Calculated properties

HSE gives CsRb$_{3}$Cd$_{4}$O$_{2}$Se$_{4}$ (P1) a calculated band gap E$_{g}$ of 2.4 eV.

GGA-PBEsol predicts that a neutral Sn interstitial in Pb4SnSTe4 (C2/m) (30-atom cell, from the pure elements) has a formation enthalpy of 2.3 eV.

HSE predicts that Y3Pt2AuZn3 (P-62m) has a calculated band gap E$_{g}$ of 0.0 eV.

r²SCAN gives a Pd dopant on a Co site (Pd$_\text{Co}$) (site 4 of 7) in Co$_{7}$NiCu$_{4}$ (P3m1) (14.3% Pd) (remark: doubtful) an electron spin polarization in an energy window around E$_{F}$ of -49.60 %.

r²SCAN predicts that Mn substituting for Cr in Cr3Si (Pm-3n) (1 in 24) has a density of states N(E) averaged over approximately E$_{F}$ ± 0.4 eV of 0.674 states/eV per atom.

LDA gives BaZn$_{2}$AsSb (P4/nmm) a heat of formation of -0.6 eV per atom.

r²SCAN gives Mg$_{6}$Pd$_{2}$Cu(11-20) surface (P-3m1) (6.9 Å film) a density of states N(E) averaged over approximately E$_{F}$ ± 0.2 eV of 0.467 states/eV per atom.

HSE06+D3 gives a two-dimensional crystal of HfPt$_{2}$S$_{2}$Se$_{4}$ (C2/m) (1 layer) an E$_{vac}$ − E$_{VBM}$ of 6.0 eV.

MACE-MPA-0 (machine-learned potential) gives Sr$_{3}$CaGe$_{2}$O$_{8}$ (Amm2) a bulk modulus of 122 GPa.

r²SCAN gives a Gd dopant on a Ba site (Gd$_\text{Ba}$) in CsLi$_{2}$BaBr$_{5}$ (P4/mmm) (1 in 4) a net μ$_{spin}$ per cell of 7.911 μ_B and a maximum local spin moment of 7.556 μ_B.

r²SCAN predicts that Co$_{2}$FeAl (Fm-3m) has a density of states N(E) averaged over approximately E$_{F}$ ± 0.4 eV of 0.371 states/eV per atom, an electron spin polarization in an energy window around E$_{F}$ of 1.24 % and a maximum local spin moment of 2.947 μ_B. In the lab, CoFe0.5Al0.5 (Pm-3m) shows an ordered moment of 2.68 μB (film, 10 nm, for Fe, 300 K, XMCD sum rules).

r2SCAN+D3(BJ) predicts that the (010) surface of YAlN2 (Pna21) (10.5 Å film) has an E$_{vac}$ − E$_{VBM}$ of 4.0 eV.

r²SCAN gives ScNbGe(001) surface (I4/mmm) (14.8 Å film) an average nearest-neighbor distance ⟨d$_{NN}$⟩ of 2.786 Å, a slab thickness d between the centres of the outermost atoms of 12.46 Å and a min. internuclear distance of 2.754 Å.

r2SCAN+D3(BJ)-ATM gives a neutral H interstitial defect (H$_\text{i}$) in NaCl-type SrS (32-atom cell) a calculated largest eigenvalue gap in the neighborhood of the Fermi level of 1.173 eV and a calculated energy separation between the highest filled and lowest empty states of 1.171 eV. In the lab, undoped SrS (Fm-3m) shows a band gap of 4.1 eV (298 K).

mBEEF predicts that YbCr$_{2}$Si$_{2}$(100) surface (I4/mmm) (5.6 Å film) (remark: doubtful; 4f moments left out) has a magnetic moment per atom of 0.5 Bohr magnetons per atom.

r²SCAN gives RbNa$_{2}$AsCl$_{6}$ (R-3) (remark: doubtful) an effective mass of electrons of 1.57 m_e.

r²SCAN gives Sc$_{5}$Pd$_{4}$Au(101) surface (P4/mmm) (12.8 Å film) a density of states N(E) averaged over approximately E$_{F}$ ± 0.2 eV of 0.656 states/eV per atom.

GGA-PBEsol predicts that a Sn dopant on a Fe site (Sn$_\text{Fe}$) in Co$_{2}$FeSi (Fm-3m) (25% Sn) has a lattice parameter along the a axis of 5.639 Å, a ⟨d⟩ from the doped site to its 8 NNs of 2.518 Å and a relative change in volume per atom of 4.878 %.

GGA-PBEsol predicts that Hf$_{2}$Co$_{6}$B (Fm-3m) has a magnetic moment per atom of 0.2 Bohr magnetons per atom.

GGA-PBEsol predicts that CsLiHgSe2 (Cmme) has a calculated largest eigenvalue gap in the neighborhood of the Fermi level of 1.959 eV and a calculated energy separation between the highest filled and lowest empty states of 1.959 eV.

r²SCAN predicts that a neutral Y monovacancy (V$_\text{Y}$) in La$_{3}$YSb$_{4}$ (Cmmm) (32-atom cell, from the pure elements) has a formation enthalpy of 5.9 eV.

HSEsol gives SrPdAuSn$_{2}$(100) surface (P4/nmm) (9.3 Å film) a calculated band gap E$_{g}$ of 0.0 eV.

r2SCAN+rVV10 gives Fe4RuCoAl6 (Cmmm) (remark: doubtful: it includes the strain energy of another functional's geometry) a ΔE$_{mix}$ vs. Cmmm Fe$_{5}$CoAl$_{6}$ and Cmmm Ru$_{5}$CoAl$_{6}$ of -8.044 meV atom⁻¹.

vdW-DF3-opt2 gives YGeS(100) surface (I4/mmm) (7.5 Å film) a calculated band gap E$_{g}$ of 0.0 eV.